- Ca4Al6O12(SO4) (I-4): r2SCAN ratio of bulk modulus to shear modulus 2.22, longitudinal speed of sound 6.91 km s⁻¹, transverse wave speed cT 3.66 km s⁻¹, mean acoustic wave velocity 4.10 km s⁻¹, characteristic Debye temperature Θ 498 K, glass limit of κ_lat 1.3 W m-1 K-1
- SrFeO3 (strontium ferrate(IV)) (C2/m, no. 12): r2SCAN+U calculated bandgap energy 0.00 eV [expt.: SrFeO3 (Pm-3m): band gap = 0.0 eV (film, ellipsometry)]
- Rb2FrBr3 (P-3m1, no. 164): r2SCAN+rVV10 shifted to the HSE06 gap refractive index extrapolated to infinite wavelength 1.62, electronic part of the relative permittivity (εel) 2.64, index of refraction at 589 nm 1.65, Δn(λ → ∞) 0.003, birefringence at a wavelength of 589 nm 0.004, Abbe number Vd 38
- Ga2ZnTa (I-4m2, no. 119): r2SCAN volume-normalised absorption cross-section of a small spherical particle in water over 400–700 nm 8.2 μm²/μm³, volume-normalised absorption cross-section of a small spherical particle in water over 700–1350 nm 5.8 μm²/μm³
- SnRh4FeMg2 (P4/mmm, no. 123): r2SCAN shear modulus μ 92.3 GPa, modulus of elasticity in tension 234 GPa, Poisson's ratio σ 0.27, density ρ 8.97 g/cm^3, bulk modulus B 170 GPa, A^U 0.10
- C17H10Br2O4S (P-1, no. 2): r2SCAN+rVV10 electron occupation of the 2p subshell per carbon atom 2.7, C 2p-band center vs. VBM (occupied states) -4.91 eV, electron occupation of the 1s subshell per hydrogen atom 0.7, H 1s-band center vs. VBM (occupied states) -5.99 eV, electron occupation of the 2p subshell per oxygen atom 4.5, O 2p-band center vs. VBM (occupied states) -3.70 eV
- MgMn3Fe3P4 (P-6m2): r2SCAN volume-normalised absorption cross-section of a small spherical particle in water over 400–700 nm 13 μm²/μm³, volume-normalised absorption cross-section of a small spherical particle in water over 700–1350 nm 4.6 μm²/μm³
- Mn2SnV3P6O24 (P1, no. 1): r2SCAN+U mh* at 2° from [101] 19 m_0
- Zn2SrO3 (Immm, no. 71): r2SCAN + spin-orbit coupling VB spin splitting 0.00 meV, valence-band linear Rashba/Dresselhaus spin-splitting coefficient 0.00 eV Å, SOC-induced conduction-band spin splitting 0.00 meV, spin-splitting parameter α of the conduction band 0.00 eV Å
- MnCaF4 (P4/nbm, no. 125): r2SCAN+U in-plane electron effective mass m*ab 0.55 m_0, electron m* (∥ c) 0.56 m_0
- LiTiSn(PO4)3 (R3c): r2SCAN electron occupation of the 3d subshell per titanium atom 1.9, Ti 3d-band center vs. VBM (occupied states) -3.98 eV, electron occupation of the 5s subshell per tin atom 0.6, Sn 5s-band center vs. VBM (occupied states) -8.72 eV, electron occupation of the 5p subshell per tin atom 0.9, Sn 5p-band center vs. VBM (occupied states) -6.04 eV
- Mn2Y2GeSiC (Cm, no. 8): r2SCAN (ρλ)_max (worst transport axis) 112 ×10⁻¹⁶ Ω m², current spin polarization -6 %
- ThCoC2 (Amm2): r2SCAN ε″ (interband, 0.5 eV) 5.0, ε″ (interband, 0.75 eV) 6.6, ε″ (interband, 1 eV) 17, ε″ (interband, 1.25 eV) 19, ε″ (interband, 1.5 eV) 15, ε″ (interband, 2 eV) 17
- YMg2Ir (Cmcm): r2SCAN perceptual lightness L* 75, a* coordinate in CIELAB color space 1, CIELAB yellow-blue coordinate b* 0.00, CIELAB chroma 1
- BaAuGa (P-6m2): r2SCAN ε″ (interband, 0.5 eV) 32, ε″ (interband, 0.75 eV) 40, ε″ (interband, 1 eV) 30, ε″ (interband, 1.25 eV) 27, ε″ (interband, 1.5 eV) 23, ε″ (interband, 2 eV) 11
- Pu3CuK2O12 (P-1, no. 2): r2SCAN+U total magnetic moment per atom 0.28 μ_B/atom
- UBa6O8 (Fm-3m, no. 225): r2SCAN+U DOS(EF) 0.15 per eV per atom
- CuIBr3 (P-1, no. 2): r2SCAN+rVV10 effective electron mass m*e (∥ [1−10]) 0.12 m_0, me* at 4° from [110] 4.7 m_0, electron effective mass at 4° from the normal to the ab plane 43 m_0
- CaNiO3 (I4/mcm): r2SCAN+U mean Ca Bader volume 11.0 Å3, mean Ni Bader volume 7.2 Å3, mean O Bader volume 11.3 Å3
- Ti4Cu3YO12 (Im-3, no. 204): r2SCAN+U cell volume per atom 10.2 Å3/atom
- TiFeRbS3 (Cmcm, no. 63): r2SCAN electron occupation of the 4p subshell per rubidium atom 6.0, Rb 4p-band center vs. VBM (occupied states) -11.97 eV, electron occupation of the 3d subshell per iron atom 6.5, Fe 3d-band center vs. VBM (occupied states) -3.58 eV, electron occupation of the 3d subshell per titanium atom 2.8, Ti 3d-band center vs. VBM (occupied states) -2.78 eV
- SnRbBr2F (P21/m, no. 11): r2SCAN+rVV10 hole effective mass mh* at 19° from [001] 0.64 m_0, hole effective mass along [010] 0.95 m_0, valence-band hole effective mass at an angle of 19° to the reciprocal axis a* 5.3 m_0
- Zr2TaRu (Imm2): r2SCAN perceptual lightness L* 82, a* coordinate in CIELAB color space -2, CIELAB yellow-blue coordinate b* 4, CIELAB chroma 4
- AuCo3N (Pm-3m, no. 221): r2SCAN cell volume per atom 11.2 Å3/atom